Simulation summary

formula & space group & measured & method & remark & result \\
\hline
CuGa5S4 & I-4 & - & HSE06 hybrid DFT & - & calculated smallest direct gap 1.99 eV \\
Hg1 Mg2 Se5 Zn2 & I$\bar{4}$m2 & - & HSE06 hybrid DFT & - & calculated smallest direct gap 1.92 eV \\
Ba1 Br6 Th1 & C2/m & - & HSE06 hybrid DFT & - & calculated smallest direct gap 4.30 eV \\
chromous phosphate & C2 & - & r2SCAN+U & - & calculated smallest direct gap 2.50 eV \\
NiSn(BO3)2 & R-3 & - & HSE06 hybrid DFT & - & calculated smallest direct gap 5.47 eV \\
Mn3Nb6O11 & P-3m1 & - & r2SCAN+U & - & calculated smallest direct gap 0.97 eV \\
CrOF & P42/mmc & - & HSE06 hybrid DFT & - & calculated smallest direct gap 4.57 eV \\
As2 K5 N9 O4 & P1 & - & HSE06 hybrid DFT & - & calculated smallest direct gap 5.14 eV \\
BaZnO2 & Pnma & - & r2SCANh & - & calculated smallest direct gap 3.56 eV; density ρ 6.18 g cm⁻³ \\
Cl2 In1 Tl1 & P2$_1$/m & - & HSE06 hybrid DFT & - & calculated smallest direct gap 2.41 eV \\
Br2 Cl1 Nb1 Te1 & P2/c & - & HSE06 hybrid DFT & - & calculated smallest direct gap 1.76 eV \\
SrPbCu2O4 & Imm2 & - & HSE06 hybrid DFT & - & calculated smallest direct gap 1.72 eV \\
CsTlSe2 & I4/mcm & - & HSE06 hybrid DFT & - & calculated smallest direct gap 1.98 eV \\
PbCdBr4 & R-3m & - & HSE06+D3 & - & calculated smallest direct gap 3.34 eV; density ρ 5.75 g cm⁻³; E$_{compound}$ − E$_{competing}$ phases 47 meV/atom \\
Cl2 Tl1 & I4$_1$/a & - & HSE06 hybrid DFT & - & calculated smallest direct gap 3.27 eV \\
Cs2 Se6 Th1 U1 & Fm$\bar{3}$m & - & HSE06 hybrid DFT & - & calculated smallest direct gap 1.31 eV \\
Br7 F3 Nb2 & C2 & - & vdW-DF-cx & - & calculated smallest direct gap 1.85 eV \\
In1 Na3 O5 Th1 & Cm & - & HSE06 hybrid DFT & - & calculated smallest direct gap 4.02 eV \\
Tb4N2Se3 & C2/m & - & HSE06 hybrid DFT & 4f levels left out & calculated smallest direct gap 2.25 eV \\
Na2 Pd1 Se2 & Cmc2$_1$ & - & HSE06 hybrid DFT & - & calculated smallest direct gap 2.10 eV \\
CuBr-IV & P4/nmm & CuBr (γ, cubic, F-43m): band gap 3.08 eV (direct, at low temperature) & HSE06 hybrid DFT & - & calculated smallest direct gap 2.48 eV \\
Ag1 Bi1 Cs2 F6 & I4/m & - & r2SCAN+rVV10 & - & calculated smallest direct gap 3.90 eV \\
RbPb2ClF4 & Amm2 & - & HSEsol & - & calculated smallest direct gap 4.70 eV; density ρ 5.92 g cm⁻³; E$_{compound}$ − E$_{competing}$ phases 28 meV/atom \\
Mg2 O4 Pt1 & Imma & - & HSE06 hybrid DFT & - & calculated smallest direct gap 2.90 eV \\
Ba1 K1 Nb1 S4 & I$\bar{4}$ & - & r2SCANh & - & calculated smallest direct gap 2.81 eV; density ρ 3.06 g cm⁻³; E$_{compound}$ − E$_{competing}$ phases 122 meV/atom \\
Mo1 N4 Si2 & R3m & - & r2SCAN meta-GGA & - & calculated smallest direct gap 2.23 eV \\
cobalt phosphosulphide & Pca2$_1$ & - & HSE06 hybrid DFT & - & calculated smallest direct gap 2.57 eV \\
lanthanum trifluoride & P6$_3$/mmc & LaF3 (P-3c1): band gap 11.2 eV (at an unstated temperature), density 5.9 g/cm³ (293 K) & PBE0 & - & calculated smallest direct gap 10.29 eV; density ρ 5.91 g cm⁻³ \\
I2 K4 Mn1 O3 & C2/m & - & r2SCAN+rVV10 & - & calculated smallest direct gap 2.60 eV \\
Ge1 Hf1 Ir1 Li1 & F$\bar{4}$3m & - & DFT (PBE) & - & calculated smallest direct gap 1.29 eV \\
Be1 O3 Si1 & Ibca & - & HSE06 hybrid DFT & - & calculated smallest direct gap 7.68 eV \\
Na2 S4 Si1 Zn1 & Pc & - & HSEsol & - & calculated smallest direct gap 4.50 eV; density ρ 2.52 g cm⁻³; E$_{compound}$ − E$_{competing}$ phases 26 meV/atom \\